{"formula": "RbNa₂As", "sg": "Pmmn, no. 59", "xc": "r2SCAN+rVV10", "mean atomic volume [Å³/atom]": 31}
{"formula": "Ba₃AlSb₃", "sg": "Cmce, no. 64", "xc": "r2SCAN+rVV10", "mean atomic volume [Å³/atom]": 38}
{"formula": "Hg₃(AsO₄)Br", "sg": "P2₁3, no. 198", "xc": "r2SCAN meta-GGA", "mean atomic volume [Å³/atom]": 17, "experiment": "volume = 16.83 Å³/atom (diffraction)"}
{"formula": "Sr₂LaY", "sg": "P4mm, no. 99", "xc": "r2SCAN meta-GGA", "mean atomic volume [Å³/atom]": 45}
{"formula": "Hg₃Po₂Br₂", "sg": "I2₁3, no. 199", "xc": "r2SCAN+rVV10", "mean atomic volume [Å³/atom]": 32}
{"formula": "Ca₂PdZn", "sg": "P2₁/m, no. 11", "xc": "r2SCAN meta-GGA", "mean atomic volume [Å³/atom]": 25}
{"formula": "CaSc2GaO", "sg": "P4/mmm", "xc": "r2SCAN meta-GGA", "mean atomic volume [Å³/atom]": 18}
{"formula": "C₉H₆Cl₃NO", "sg": "P2₁/c, no. 14", "xc": "r2SCAN+rVV10", "mean atomic volume [Å³/atom]": 12}
{"formula": "Sc₅ZrAu₆", "sg": "Immm, no. 71", "xc": "r2SCAN meta-GGA", "mean atomic volume [Å³/atom]": 19}
{"formula": "SbOF", "sg": "P21/m", "xc": "r2SCAN+rVV10", "mean atomic volume [Å³/atom]": 17, "experiment": "SbOF (Pnma): volume = 16.62 Å³/atom (diffraction)"}
{"formula": "V₂CrPd₈", "sg": "C2/m, no. 12", "xc": "r2SCAN meta-GGA", "mean atomic volume [Å³/atom]": 15}
{"formula": "La₃FeGe₂", "sg": "Pnma, no. 62", "xc": "r2SCAN meta-GGA", "mean atomic volume [Å³/atom]": 27}